GGA-PBEsol gives a freestanding sheet of NbSe2Cl2 an electron affinity of 4.19 eV. DFT-LDA gives InCdAsTe in R3m a ΔHf of -0.21 eV/atom. rVV10 gives C10H10Br2N2Pd in C2/m (-1% biaxial strain in the (100) plane) (remark: doubtful) a mh* (harmonic average over directions) of 3.455 mₑ. GGA-PBEsol gives CuFeS3 in R-3 a mass density of 4.862 g/cm^3, an average distance from each atom to its closest neighbor of 2.200 Å, a lattice parameter a of 5.790 Å, a cell length c of 15.21 Å and a mean distance d_avg of the 4 nearest atoms from the S site of 2.305 Å. GGA-PBEsol gives MnCsCl3 in Pm-3m (biaxially strained by +1.5% in the (001) plane) a magnetization M of 0.00 Bohr magnetons per atom. r²SCAN gives Ti8Sr5Ba3O24 in P4/mmm a lattice parameter a of 7.891 Å, a cell length c of 7.889 Å, a mass density of 5.466 g/cm^3, an average distance from each atom to its closest neighbor of 2.126 Å, a minimum first-shell coordination distance d_min of Sr of 2.746 Å and a maximum first-shell Sr–neighbour separation r_max of 2.804 Å. sX-LDA predicts that orthorhombic LuLaO3 has a calculated smallest direct gap of 6.320 eV. Measurements on it find an optical gap of 5.6 eV (at an unstated temperature, on a single crystal). GGA-PBEsol predicts that PbFeGe in Ima2 has an average DOS within approximately ±0.4 eV of the Fermi level of 0.683 states/eV per atom, a spin polarization P close to the Fermi level of -27.93 % and a maximum local spin moment of 1.796 μ_B. PET-MAD-S 1.6 (machine-learned potential) predicts that MoAsP in P2/c has a bulk modulus of 136 GPa. PBEsol+DMFT predicts that CoMgK2H6 in P-3m1 (under 2.5 GPa pressure) has a highest long-lived on-site d-electron moment in the paramagnetic (PM) phase of 0.288 μ_B, a maximum equal-time d-shell moment of 1.231 μ_B and a QP mass enhancement of 1.321. CHGNet 0.3.0 (machine-learned potential) predicts that BaEuAg2Cu2Ge4 in C222 (+1% uniaxial strain along [001]) has a volume per atom of 21.0 Å³/atom. MACE-MPA-0 (machine-learned potential) gives antiperovskite La3InO in Pm-3m a longitudinal acoustic velocity (polycrystalline average) of 4.109 km/s, a shear sound speed (polycrystalline) of 2.305 km/s and a Debye temperature from elastic constants of 257.9 K.